{"formula": "BePdF6", "sg": "No. 148", "xc": "HSE06@PBE", "calculated energy gap [eV]": 3.62}
{"formula": "MgSnN2", "sg": "No. 156", "case": "lattice fixed to that of MgGeN2", "xc": "HSE06", "calculated energy gap [eV]": 1.39, "experiment": "unstrained MgSnN2 (alloy, Fm-3m): band gap = 2.3 eV"}
{"formula": "ordered In0.25Al0.75N", "sg": "No. 156", "case": "under 10 GPa", "xc": "PBE0@PBE", "calculated energy gap [eV]": 3.41}
{"formula": "ordered Ge0.5Si0.5C", "sg": "No. 38", "xc": "GFN1-xTB (tight binding)", "remark": "doubtful: it relaxed to a cell whose proportions differ from the given one's by over 8%", "calculated energy gap [eV]": 2.06}
{"formula": "Y2InGaO6", "sg": "P-6m2", "xc": "HSE06@PBE", "calculated energy gap [eV]": 3.93}
{"formula": "In2YAlN4", "sg": "No. 1", "xc": "PBEsol", "remark": "doubtful: it relaxed to a cell whose proportions differ from the given one's by over 8%", "calculated energy gap [eV]": 0.98}
{"formula": "PdAg2ZnAl4", "sg": "No. 38", "case": "+1.6% (010) biaxial strain", "xc": "PBE", "calculated energy gap [eV]": 0.00}
{"formula": "ZrNbN2", "sg": "P4/mmm", "case": "-0.5% biaxial strain in the (001) plane", "xc": "PBEsol", "calculated energy gap [eV]": 0.00}
{"formula": "TiZn2", "sg": "P63/mmc", "xc": "PBEsol", "calculated energy gap [eV]": 0.00}
{"formula": "Li2PdO2", "sg": "No. 71", "xc": "r²SCAN", "calculated energy gap [eV]": 1.61}
{"formula": "KPb2PI2", "sg": "No. 187", "case": "under 2 GPa", "xc": "revPBE", "remark": "doubtful: the gap is so narrow that the bands may be crossed or inverted", "calculated energy gap [eV]": 0.09}
{"formula": "SrPbTi2O6", "sg": "No. 25", "xc": "HSE06", "calculated energy gap [eV]": 3.33, "experiment": "Pb0.5Sr0.5TiO3 (alloy): optical gap = 3.55 eV (film)"}
{"formula": "In4GeO8", "sg": "No. 12", "xc": "LDA", "calculated energy gap [eV]": 1.02}
{"formula": "K2Mn2O3", "sg": "P21/c", "xc": "PBE", "calculated energy gap [eV]": 0.00}
{"formula": "monoclinic InGaO3", "sg": "No. 12", "xc": "HSE06@PBE", "calculated energy gap [eV]": 3.06, "experiment": "band gap = 3.3 eV (β-Ga2O3 type, approximate)"}
{"formula": "InGaAl2As2Sb2", "sg": "Fmm2", "xc": "PW91", "remark": "doubtful: the gap is so narrow that the bands may be crossed or inverted", "calculated energy gap [eV]": 0.14}
{"formula": "WMo", "sg": "Cmme", "case": "+1.6% biaxial strain in the (001) plane", "xc": "PBEsol", "calculated energy gap [eV]": 0.00}
{"formula": "CaPbSn2O6", "sg": "Pmm2", "xc": "HSE06", "calculated energy gap [eV]": 3.08}
{"formula": "InScO3", "sg": "No. 160", "xc": "GW (G₀W₀@PBEsol)", "calculated energy gap [eV]": 3.50}
{"formula": "3C-GaP", "case": "+2% strain along [110], no Poisson relaxation", "xc": "PBE0@PBE", "calculated energy gap [eV]": 2.78, "experiment": "unstrained GaP (zincblende, F-43m): band gap = 2.27 eV (300 K, indirect)"}
{"formula": "MgGeN2", "sg": "No. 160", "xc": "PBE", "calculated energy gap [eV]": 0.28, "experiment": "MgGeN2 (Pna21): band gap = 4.28 eV (film, optical transmittance)"}
{"formula": "WMoSe4", "case": "sheet", "xc": "HSE03", "calculated energy gap [eV]": 1.76}
{"formula": "MoSSe", "sg": "P-6m2", "case": "P-6m2 order with 35% unlike pairs", "xc": "r²SCAN+D3(BJ)", "remark": "doubtful: the gap is so narrow that the bands may be crossed or inverted", "calculated energy gap [eV]": 0.10, "experiment": "MoSSe (P3m1): optical gap = 1.78 eV (film, 1 layer, 0 K, photoluminescence of the neutral exciton)"}
{"formula": "B1 LiH", "case": "+1% (001) biaxial strain", "xc": "mBJ", "calculated energy gap [eV]": 4.67}